Calculated properties

r2SCAN+rVV10 predicts that ZrI4 (space group C2/c) has a total magnetic moment per atom of 0.00 Bohr magnetons per atom. HSEsol gives LiCuO₂ (space group I4₁/a, #88) a calculated E_gap of 2.14 eV. r2SCAN+U gives Mn₂FeReO₈ (space group P2, #3) a maximum local magnetic moment of 3.88 μB, a Js of 0.28 T and an abs((N_↑ − N_↓)/(N_↑ + N_↓)) at EF of 100 %. r2SCAN+U predicts that CrO(OH) (space group Pmn21) has a calculated smallest direct gap of 3.13 eV. DFT-HSE06 predicts that NbI₂Br₂ (space group P-1, #2) has a calculated E_gap of 1.47 eV. DFT-r2SCAN gives Mg₄Se₃ (space group P-43m, #215) a minimum eigenvalue of the hole effective-mass tensor of 0.50 m₀, a largest principal effective mass of holes of 0.50 m₀, a valence-band DOS effective mass of 2.12 m₀, an energy separation between the highest and second-highest valence bands at the VBM k-point of 1.83 eV, a smallest energy separation to the next band among states near the valence band maximum of 1.54 eV and an absolute VBM offset between spin channels of 0.00 eV. r2SCAN+rVV10 gives Tl₄Cu₂Fe₄O₉ (space group P-1, #2) an atomic volume of 16.1 Å^3/atom. Measurements on Mn3As2 (C2/m) find an ordered moment of 4.48 μB (for Mn, give or take 0.13, the largest of four Mn sites, at 3 K, by neutron diffraction, on a powder) and a saturation moment per atom of 0.1938 μB (magnetometry). DFT-r2SCAN gives Mn3As2 (space group Pmc21) a maximum local magnetic moment of 4.04 μB, a Js of 0.00 T, an abs((N_↑ − N_↓)/(N_↑ + N_↓)) at EF of 0.0 % and a FM stabilisation energy against the most favourable competing order of -307 meV per magnetic atom.